Computed values

Task: estimate the r2SCAN+rVV10 with the gap of HSE06, with independent particles result for hexagonal Ra2Mn2Sb2O [P6_3/mmc, hexagonal].
Answer: thin-film extinction coefficient (k) at λ = 365 nm 1.74 and real part of the film's complex refractive index at 365 nm 2.70

Task: estimate the r2SCAN+D4 result for orthorhombic LaSb3O9 [Cmcm, orthorhombic].
Answer: cell volume per atom 13.2 Å³/atom
Measurements on LaSb3O9 (P21/m) find a volume of 13.25 Å³/atom (293 K, diffraction).

Q: What does DFT-r2SCAN give for Cu2InGaO4 [P-3m1]?
A: The shear modulus is 47 GPa and the Young's modulus is 127 GPa.

Q: What does HSE06, on the structure from r2SCAN+U, of the electrons alone, at long wavelengths give for tetragonal ZnCo3Fe8O16 [P-4m2, tetragonal]?
A: The birefringence magnitude is 0.003 and the n is 2.240.

Q: What does DFT-r2SCAN give for LiTiPd6 [P4/mmm]?
A: The computed energy band gap is 0.00 eV.

Q: What does DFT-r2SCAN give for orthorhombic HfAsTe [Immm, orthorhombic] (remark: without scattering by electrons; metallic, and in good metals electrons carry most of the heat; the lattice part leaves out scattering by electrons, so may be too high)?
A: The aa component of the lattice thermal conductivity tensor at 300 K (BTE with r2SCAN force constants) is 13.28 W/mK, the κL along b at 300 K (r2SCAN, phonon BTE) is 13.92 W/mK, the lattice contribution to the c-axis thermal conductivity at 300 K from Boltzmann transport theory at the r2SCAN level is 9.72 W/mK, the κL (avg., isotopically pure, 300 K, r2SCAN-BTE) is 12.93 W/mK and the lattice thermal conductivity along the most conductive direction at 300 K (BTE, r2SCAN) is 13.92 W/mK.

Task: estimate the Meep, on r2SCAN result for Au2Al2Sn [P63/mmc].
Answer: image contrast of the mask's dense lines 93.9 % and mask's best-focus shift between two pitches 14.7 nm

Task: estimate the r2SCAN+rVV10 result for tetragonal In4S [I4/m, tetragonal].
Answer: crystal density 6.73 g/cm3, E_hull (compound itself excluded from the hull) 145 meV/atom, cohesive energy Ec 2.87 eV per atom and density of states at the Fermi level 0.42 per eV per atom

Q: What does DFT-r2SCAN give for monoclinic Ho3Tm2S6 [C2/m, monoclinic]?
A: The compression modulus is 85 GPa.

Task: estimate the r2SCAN+rVV10 result for Mn4H7 [P21/m].
Answer: crystal density 4.25 g/cm3, E_hull (compound itself excluded from the hull) -16 meV/atom and cohesive energy Ec 2.83 eV per atom

Task: estimate the r2SCAN's bands fitted to HSE06's (with spin-orbit coupling) result for pyrite-type CdS2.
Answer: bandgap of the input band structure (HSE06 with SOC) 2.19 eV

Q: What does r2SCAN+rVV10 give for the (001) surface of ZnSnAsP [Cc]?
A: The E_surf is 0.96 J/m2.